First-principles data

We ran HSE06 hybrid DFT on wurtzite CdTe (space group P63mc) (+0.75% biaxial strain in the (11-20) plane) and found that its calculated direct band gap is 1.483 eV. Measurements on CdTe (wurtzite, P63mc) find a band gap of 1.53 eV (nanostructure, micro-photoluminescence).
We ran r2SCAN meta-GGA on SrB2PtO6 (space group R-3) (at 6 GPa) and found that its calculated direct band gap is 2.985 eV.